Experimentally, unstrained KYS2 (R-3m) has a volume of 25.54 Å³/atom (293 K, diffraction). When KYS2 (R-3m, no. 166) (-1.5% biaxial strain in the (0001) plane) is calculated with GGA-PBE, the volume is 26 A^3/atom.
Experiment gives InGaO3 (β-Ga2O3 type, C2/m) a band gap of 3.3 eV (approximate). When InGaO3 (Cm, no. 8) is calculated with rSCAN, the theoretical lowest direct bandgap is 1.942 eV.